DFT results

[HSE06 hybrid DFT] PbHOBr (P6₃mc, no. 186) (remark: without LO-TO splitting): highest zone-center phonon = 3772 cm⁻¹
[DFT (PBEsol)] Li2SnO3 (Cmmm) (remark: without LO-TO splitting): highest zone-center phonon = 609 cm⁻¹
[DFT (PBEsol)] kesterite Cu₂ZnGeTe₄, (110)-plane biaxial strain: +1% (remark: without LO-TO splitting): highest zone-center phonon = 209 cm⁻¹
[DFT (PBEsol)] Ca₃Zn₅S₅Se₃ (P3m1, no. 156) (remark: without LO-TO splitting): highest zone-center phonon = 376 cm⁻¹
[DFT (PBEsol)] BaMg₂SeS₂ (Immm, no. 71), +1.5% strain applied along the [001] axis (remark: without LO-TO splitting): highest zone-center phonon = 289 cm⁻¹
[DFT (PBEsol)] lithium orthotantalate (C2/m, no. 12) (remark: without LO-TO splitting): highest zone-center phonon = 744 cm⁻¹
[r2SCAN meta-GGA] Al4GaP3Se3 (Pmm2) (remark: without LO-TO splitting): highest zone-center phonon = 458 cm⁻¹
[MACE-MPA-0 (machine-learned potential)] BeCu2Br4 (I-42m) (remark: without LO-TO splitting): highest zone-center phonon = 439 cm⁻¹
[PET-OMAD-S (machine-learned potential)] ordered AlAs₀.₂Sb₀.₈ (R3m, no. 160) (remark: without LO-TO splitting): highest zone-center phonon = 346 cm⁻¹
[PET-OMat-S (machine-learned potential)] BaAgAsO4 (Cmcm) (remark: without LO-TO splitting): highest zone-center phonon = 770 cm⁻¹
[r2SCAN meta-GGA] Sr₂CoRuFe₂Si₄ (C222, no. 21) (remark: without LO-TO splitting): highest zone-center phonon = 425 cm⁻¹
[DFT (PBEsol)] Hf₂ZnCu (P4/mmm, no. 123) (remark: without LO-TO splitting): highest zone-center phonon = 170 cm⁻¹
[r2SCAN meta-GGA] ordered Mg₀.₁₂₅Zn₀.₈₇₅O (P3m1, no. 156), (0001)-plane biaxial strain: -3% (remark: without LO-TO splitting): highest zone-center phonon = 587 cm⁻¹
[r2SCAN+D3(BJ)] WMo₂S₅Te (P3m1, no. 156), (0001)-plane biaxial strain: +0.5% (remark: without LO-TO splitting): highest zone-center phonon = 461 cm⁻¹
[PET-MAD-S 1.6 (machine-learned potential)] K2BaSrI6 (R3) (remark: without LO-TO splitting): highest zone-center phonon = 118 cm⁻¹
[HSE06 hybrid DFT] SrLu₂S₂H₄ (I4/mmm, no. 139), -0.5% strain applied along the [100] axis (remark: without LO-TO splitting): highest zone-center phonon = 1136 cm⁻¹
[r2SCAN meta-GGA] C54 titanium digermanide (remark: without LO-TO splitting): highest zone-center phonon = 314 cm⁻¹
[DFT (PBEsol)] ordered Ge₀.₂₅Si₀.₇₅ (P3m1, no. 156) (remark: without LO-TO splitting): highest zone-center phonon = 491 cm⁻¹; vs measured: Ge0.25Si0.75 (diamond-type random alloy, Fd-3m): highest zone-centre phonon = 502 cm⁻¹ (film, 300 K, Raman scattering)
[r2SCAN+D3(BJ)] copper(I) dicyanamide (Cmcm, no. 63) (remark: without LO-TO splitting): highest zone-center phonon = 2405 cm⁻¹; vs measured: highest zone-centre phonon = 2294 cm⁻¹ (powder, Raman and infrared spectroscopy)
[DFT (PBEsol)] tungsten diarsenide (C2/m, no. 12), (001)-plane biaxial strain: +1% (remark: without LO-TO splitting): highest zone-center phonon = 284 cm⁻¹
[r2SCAN meta-GGA] TiSi4C5 (I-4), +2.4% biaxial strain in the (001) plane (remark: without LO-TO splitting): highest zone-center phonon = 794 cm⁻¹
[r2SCAN+D4] CaCdSi₂N₄ (I-4, no. 82) (remark: without LO-TO splitting): highest zone-center phonon = 937 cm⁻¹
[SevenNet-l3i5 (machine-learned potential)] Ba₂PtZnN (P4/mmm, no. 123) (remark: without LO-TO splitting): highest zone-center phonon = 878 cm⁻¹
[r2SCAN meta-GGA] V₂In (I4/mmm, no. 139), (001)-plane biaxial strain: -2% (remark: without LO-TO splitting): highest zone-center phonon = 309 cm⁻¹
[r2SCAN meta-GGA] Ga₇As₃Sb₄ (R3m, no. 160) (remark: without LO-TO splitting): highest zone-center phonon = 258 cm⁻¹
[SevenNet-l3i5 (machine-learned potential)] InGaAl₄N₃P₃ (Cm, no. 8), +3% [100] uniaxial strain, lateral dimensions fixed (remark: without LO-TO splitting): highest zone-center phonon = 616 cm⁻¹
[HSE06+D3(BJ)] In₂N (R-3m, no. 166), lattice fixed to that of Sc₂N (remark: without LO-TO splitting): highest zone-center phonon = 385 cm⁻¹
[DFT (PBEsol)] ZnGa6SnN8 (P-42m) (remark: without LO-TO splitting): highest zone-center phonon = 709 cm⁻¹
[DFT (PBEsol)] NbZr₂TiN₄ (Pmm2, no. 25) (remark: without LO-TO splitting): highest zone-center phonon = 587 cm⁻¹
[DFT (PBEsol)] SrSO4 (I41/amd) (remark: without LO-TO splitting): highest zone-center phonon = 1090 cm⁻¹; vs measured: SrSO4 (Pnma): highest zone-centre phonon = 1190 cm⁻¹ (295 K, Raman spectroscopy)
[HSE06 hybrid DFT] NbCd3 (Pm-3m) (remark: without LO-TO splitting): highest zone-center phonon = 186 cm⁻¹
[MACE-MPA-0+D3(BJ) (machine-learned potential)] dehydroxylated pyrophyllite (Al₂Si₄O₁₁) (remark: without LO-TO splitting): highest zone-center phonon = 1100 cm⁻¹